PBE+D3(BJ) gives an atomically thin sheet of In₃Se₂S [Cm] (1 monolayer) a CBM effective mass of 0.20 m0.
DFT (PBE) gives the (112̄0) face of anti-CdI2-type dititanium oxide (6.0 Å thick layer) a surface energy γ of 2.1 J/m2.
In the lab, TiO2 (P42/mnm) shows an ionisation energy of 7.57 eV (single crystal, (001) face, UPS work function plus XPS valence-band edge). WC predicts that the (100) surface of rutile TiO2 [P42/mnm] (11.6 Å film) has an ionization potential (IP) of 7.6 eV.
DFT (PBEsol) gives the (100) face of zirconium titanate [I4̄m2] (3.9 Å thick layer) an ionization potential (IP) of 7.2 eV.
r2SCAN meta-GGA predicts that a neutral Te-on-Zn antisite defect in Cd₃ZnSeTe₃ [R3m] (cell size N_atoms = 32) has a mean radial displacement of the defect's first coordination shell (positive outward) of 0.255 Å and a maximum host-atom displacement of 0.377 Å.
HSE03 predicts that sodium lanthanum titanate [P4/mmm] has a calculated band gap Eg of 3.2 eV.
PW91 predicts that the (110) surface of VCo2Sn [Fm-3m] (4.3 Å film) has a work function Φ of 4.6 eV.
DFT-LDA predicts that Cd substituting for B (site 1 of 4) in GaB2As3 [P3m1] (1 in 16) (remark: doubtful: it includes the strain energy of another functional's geometry) has a substitutional energy of 0.9 eV.
DFT (PBE) predicts that the (112̄0) face of NiAs-type ferrous selenide (7.7 Å thick layer) has a surface energy γ of 0.4 J/m2.
DFT (PBEsol) gives an atomically thin sheet of Hf₄Se₃STe₄ (remark: doubtful) a work function Φ of 4.8 eV.
DFT-LDA predicts that a P-for-O substitution in a sheet of H₂CdO₂ (doped with 12.5% phosphorus) (remark: doubtful) has a total spin moment per cell of 0.373 Bohr magnetons and a largest local magnetic moment (spin contribution) of 0.109 Bohr magnetons.
PBE+D3(BJ) predicts that neutral interstitial Pt in platinum(IV) sulfide [P3̄m1] (supercell size: 27 atoms, chemical potential limit: S-rich) has a formation enthalpy of 4.1 eV.